Compound & Space group & Case & Theory & Remark & Result & experimental value \\
\hline
orthorhombic SiC3 & Imm2 & +2% [100] uniaxial strain & HSE06@PBE & - & computed energy gap 1.66 eV & - \\
α-cristobalite SiO2 & P41212 & - & BKS (force field) & without LO-TO splitting & highest Γ-point phonon frequency 1235 cm^-1 & highest zone-centre phonon = 1196 cm⁻¹ (powder, infrared spectroscopy) \\
trigonal FeNi2O3 & P-3m1 & - & DFT-PBE & - & highest spin moment of any atom 3.723 μB & - \\
monoclinic PtPdSi2 & P2_1/m & (001) in-plane biaxial strain of -1% & DFT-PBEsol & - & computed energy gap 0.00 eV & - \\
Sc4CuAgAl2 & P4/mmm & -1% biaxial strain in the (001) plane & DFT (LDA) & - & cell length a 4.618 Å; lattice parameter c 6.757 Å; theoretical density 4.670 g/cm3; average nearest-neighbour interatomic distance 2.843 Å; d_min(Ag–first shell) 2.898 Å; longest Ag bond length in the first coordination shell 2.898 Å & - \\
orthorhombic GeSiO4 & Cmmm & (100) in-plane biaxial strain of +2% & mBJ & - & computed energy gap 4.24 eV & - \\
trigonal MgCdS2 & P3m1 & - & DFT-r2SCAN & - & volume 24.0 Å^3/atom & - \\
zincospiroffite (Zn2Te3O8) & - & - & PET-OMat-S (machine-learned potential) & - & volume 15.6 Å^3/atom & volume = 14.82 Å³/atom (diffraction) \\